Computed values

clausthalite (PbSe) by MACE-MPA-0 (machine-learned potential) => volume 30.2 Å³/atom [experimental value: volume = 28.45 Å³/atom (120 K, diffraction)]
BiSb3Te6 in No. 160, under biaxial strain of +1.5% in the (0001) plane by PET-OMat-S+D3(BJ) (machine-learned potential) => volume 32.7 Å³/atom
LiAgH3 in R3c by PET-MAD-S 1.6 (machine-learned potential) => volume 9.3 Å³/atom
TaNbN2 in No. 187, under biaxial strain of -2% in the (0001) plane by DFT-PBE => volume 10.4 Å³/atom
PtAl4 in No. 87 by MACE-MPA-0 (machine-learned potential) => volume 15.5 Å³/atom
Na2Ti2Sb2O in No. 139, under biaxial strain of +1.2% in the (110) plane by MACE-MPA-0 (machine-learned potential) => volume 20.8 Å³/atom [experimental value: unstrained Na2Ti2Sb2O (I4/mmm): volume = 20.40 Å³/atom (diffraction)]
Mg2Cu5 in I4/mmm, -1.5% biaxial strain in the (001) plane by PET-MAD-S 1.6 (machine-learned potential) => volume 13.4 Å³/atom
Ga3AlO6 in No. 8, under biaxial strain of +3% in the (001) plane by DFT-PBE => volume 11.1 Å³/atom
Cr3GaB4 in No. 47 by revTPSS => volume 8.6 Å³/atom
ZrWC2 in No. 187, under biaxial strain of -1.2% in the (0001) plane by DFT-PBEsol => volume 11.3 Å³/atom
graphite (C) in No. 194 by vdW-DF-cx => volume 8.5 Å³/atom [experimental value: volume = 8.82 Å³/atom (diffraction)]
GeSb2Se4 in I-4m2 by PET-OMat-S (machine-learned potential) => volume 26.8 Å³/atom
Zr2TiGeO8 in No. 8 by DFT-r2SCAN => volume 13.2 Å³/atom
cubic Laves phase ZrV2, under biaxial strain of +0.5% in the (110) plane by SCAN => volume 16.3 Å³/atom [experimental value: unstrained ZrV2 (Fd-3m): volume = 17.23 Å³/atom (diffraction)]
alpha-Si3N4 in No. 159, uniaxial strain ε = +2.4% along [0001] by GFN1-xTB (tight binding) => volume 11.6 Å³/atom [experimental value: unstrained Si3N4 (P31c): volume = 10.49 Å³/atom (diffraction)]
Ge5Si3 in P3m1, +0.5% uniaxial strain along [11-20] by DFT-PBE => volume 22.6 Å³/atom
AlN in No. 187 by DFT (LDA) => volume 8.7 Å³/atom [experimental value: AlN (P63mc): volume = 10.43 Å³/atom (diffraction)]
Sb in No. 221 by AM05 => volume 28.7 Å³/atom [experimental value: volume = 31.55 Å³/atom (diffraction)]
CsAu3S2 in P-3m1 by PET-OMAD-S (machine-learned potential) => volume 28.7 Å³/atom [experimental value: volume = 28.11 Å³/atom (diffraction)]
GeSi2N4 in Pm, at 5 GPa by DFT-PBEsol => volume 11.0 Å³/atom
magnetite (Fe3O4) by PET-OMat-S (machine-learned potential) (remark: not the ground state) => volume 11.4 Å³/atom [experimental value: volume = 10.53 Å³/atom (10 K, diffraction)]
dyscrasite (Ag3Sb) in No. 25 by DFT-r2SCAN => volume 19.7 Å³/atom [experimental value: volume = 18.93 Å³/atom (diffraction)]
CrTaO4 in No. 109 by PBE+U => volume 11.3 Å³/atom
PdRu3SiGe3 in No. 6 by SevenNet-0 (machine-learned potential) => volume 15.2 Å³/atom
anatase-type SnO2, under biaxial strain of -3% in the (100) plane by PET-OMAD-S (machine-learned potential) => volume 13.2 Å³/atom [experimental value: unstrained SnO2 (P42/mnm): volume = 11.91 Å³/atom (diffraction)]
BiCuSeO in No. 129, external pressure of 7.5 GPa by PET-OMat-S (machine-learned potential) => volume 16.3 Å³/atom
As3Se2S in No. 164, external pressure of 10 GPa by DFT (LDA) => volume 18.2 Å³/atom
Sr3ZrIrO7 in No. 107 by SevenNet-0 (machine-learned potential) => volume 14.7 Å³/atom
TaMo3 in No. 123 by EAM (force field) => volume 16.1 Å³/atom
InGa3Sb4 in P3m1 by PBEsol+D3(BJ) => volume 28.9 Å³/atom
In4N3Sb in No. 156, external pressure of 2 GPa by DFT-r2SCAN => volume 19.3 Å³/atom
wurtzite HgTe by PET-MAD-S 1.6+D3(BJ) (machine-learned potential) => volume 34.9 Å³/atom [experimental value: HgTe (F-43m): volume = 33.50 Å³/atom (diffraction)]